| Formula | Symmetry | Case | Functional | Volume [Å³ per atom] | experimental value |
|---|---|---|---|---|---|
| tetragonal Ca-Mn-Pt compound CaMn2Pt2 | No. 139 | - | DFT-r2SCAN | 19.4 | - |
| hexagonal barium beryllium silicide BaBeSi | No. 194 | - | r2SCAN+rVV10 | 24.1 | - |
| rhombohedral vanadium tungsten carbide VWC2 | No. 160 | - | DFT-PBE | 9.8 | - |
| cubic cesium rubidium technetium chloride CsRbTc2Cl6 | No. 225 | - | DFT-r2SCAN | 28.6 | - |
| Li2S | P63/mmc | - | DFT-HSE06 | 13.9 | Li2S (Fm-3m): volume 15.62 Å³/atom (diffraction) |
| monoclinic copper iridium sulfide CuIrS4 | No. 14 | spin-unpolarized | DFT-r2SCAN | 15.8 | - |
| rhombohedral LaCoO3 | - | - | DFT-PBEsol | 10.8 | LaCoO3 (Pm-3m): volume 11.15 Å³/atom (diffraction) |
| hexagonal hafnium titanium silicide Hf2Ti3Si3 | No. 193 | - | DFT-r2SCAN | 17.0 | - |
| hexagonal yttrium nickel carbide Y2Ni2C | No. 194 | - | DFT-r2SCAN | 17.0 | - |
| orthorhombic sodium gadolinium fluoride NaGd2F7 | No. 71 | - | DFT-PBE | 13.4 | - |
| tetragonal ZrOS | - | - | DFT-PBE | 13.9 | ZrOS (P213): volume 15.40 Å³/atom (diffraction) |
| Cs2V2HF5 | Amm2 | - | r2SCAN+U | 18.2 | - |
| rhombohedral rubidium lutetium sulfide RbLuS2 | No. 166 | - | DFT-r2SCAN | 26.1 | volume 26.25 Å³/atom (293 K, diffraction) |
| BaLaBiMnO6 | P21 | - | r2SCAN+U | 14.2 | - |
| monoclinic rubidium iron scandium oxide Rb2FeScO4 | No. 7 | - | r2SCAN+rVV10 | 17.9 | - |
| Y6FeSb2 | P-62m | - | DFT-PBE | 27.2 | volume 26.85 Å³/atom (diffraction) |
| ThC7 | C2/m | - | r2SCAN+rVV10 | 10.7 | - |
| Mn8Co5Pd3 | Pm-3m | - | DFT-r2SCAN | 13.0 | - |
| LaEu2Pd4As4 | Pmmm | - | DFT-r2SCAN | 21.0 | - |
| CuSbF7 | Imma | - | DFT-r2SCAN | 15.7 | - |
| triclinic sodium chromium fluoride NaCrF3 | No. 2 | - | DFT-PBE | 13.6 | - |
| CsCaAs | P4/nmm | - | r2SCAN+rVV10 | 36.3 | - |
| trigonal lanthanum magnesium platinum germanide La2MgPtGe2 | No. 156 | - | DFT-PBE | 24.4 | - |
| tetragonal Zr-Fe-Ir compound ZrFe2Ir5 | No. 139 | - | DFT-r2SCAN | 14.4 | - |